Simulation summary

ordered Ge₀.₅Sn₀.₅O₂ (Cmmm) by PET-MAD-S 1.6 (machine-learned potential) -> cell volume per atom 10.7 Å^3/atom
GaBNSb (P-6m2) by vdW-DF-cx -> cell volume per atom 17.7 Å^3/atom
SiC (Cm) by PET-MAD-S 1.6 (machine-learned potential) -> cell volume per atom 10.6 Å^3/atom [experiment: SiC (24-layer polytype, R3m): volume 10.37 Å³/atom (diffraction)]
ordered Mg₀.₅Zn₀.₅O (P3m1), P3m1 ordered phase, 38% dissimilar pairs by PET-OMAD-S (machine-learned potential) -> cell volume per atom 11.9 Å^3/atom
ZB indium(III) phosphide, (001) in-plane biaxial strain of -1% by DFT (PBE) -> cell volume per atom 26.2 Å^3/atom [experiment: unstrained InP (F-43m): volume 25.41 Å³/atom (diffraction)]
hcp copper by SevenNet-l3i5 (machine-learned potential) -> cell volume per atom 11.8 Å^3/atom [experiment: Cu (Fm-3m): volume 11.81 Å³/atom (diffraction)]
ordered Mo₀.₇₅W₀.₂₅Si₂ (Immm), (010) in-plane biaxial strain of +0.5% by DFT (PBE) -> cell volume per atom 13.7 Å^3/atom
In₂GaAs₂P₅ (R3m) by DFT (PBEsol) -> cell volume per atom 22.8 Å^3/atom
manganese(II) telluride (MnTe) (Fm-3m) by DFT (PBE) (remark: not the ground state) -> cell volume per atom 23.4 Å^3/atom [experiment: MnTe (P63/mmc): volume 25.20 Å³/atom (diffraction)]
NiAgAl2 (R3m), +3% biaxial strain in the (0001) plane by MACE-MPA-0 (machine-learned potential) -> cell volume per atom 15.6 Å^3/atom
PdAuBi8 (C222) by DFT (PBEsol) -> cell volume per atom 28.3 Å^3/atom
TaNbC (P2/m) by DFT (PBE) -> cell volume per atom 14.1 Å^3/atom